Simulation summary

According to SevenNet-0 (machine-learned potential), TiWTe8 (P422) has an atomic volume of 30 Å³ per atom. At the HSE06@PBE level, a (010)-oriented surface of O2SnSr (#11) (d_slab = 8.9 Å) shows an electron affinity (EA) of 1.7 eV. At the SevenNet-0 (machine-learned potential) level, RbSrCO3F (P-6m2) shows an E_f of -2.5 eV per atom. According to HSE06@PBE, a (110)-oriented surface of zinc blende GaP (#216) (d_slab = 11.5 Å) has an electron affinity (EA) of 4.0 eV. As measured, it has an electron affinity of 3.74 eV ((110) face, photoemission ionisation energy less the band gap). According to rev-vdW-DF2, a sheet of PbSnO2 (P4mm) (4 layers) has a mean nearest-neighbor separation of 2.274 Å, a distance between the outermost atomic planes of 17.55 Å and a mean spacing of neighbouring layers of 5.056 Å. At the WC level, a (001)-oriented surface of rock salt AgCl (#225) (d_slab = 5.4 Å) shows an electron affinity (EA) of 4.5 eV. Experiment gives AgCl (Fm-3m) an electron affinity of 3 eV. According to MACE-MPA-0 (machine-learned potential), CoCu (#12) has a lowest zone-center optical phonon frequency (negative if imaginary) of 97.52 cm-1. At the PBE level, a thin (001)-oriented layer of Mg2O3Zn (parent-cubic {110} orientation, with a thickness of about 9 Å) shows an electron affinity (EA) of 3.0 eV. At the PBEsol level, BaBi6Sr (#123) shows an electronic DOS in a window of about ±0.4 eV centered on the Fermi energy of 0.557 states/eV per atom. According to r²SCAN, S_{P} in CNb2P MAX phase (1 in every 8 substituted) has a substitution energy of -0.2 eV. According to PET-OMat-S (machine-learned potential), a (10-10)-oriented surface of CrPTi (#189) (d_slab = 11.0 Å) has a surface energy σ of 2.4 J/m². At the PBE level, a (100)-oriented surface of Si3Sn (#42) (slab thickness 8.1 Å, H-passivated) shows an electron affinity (EA) of 3.6 eV.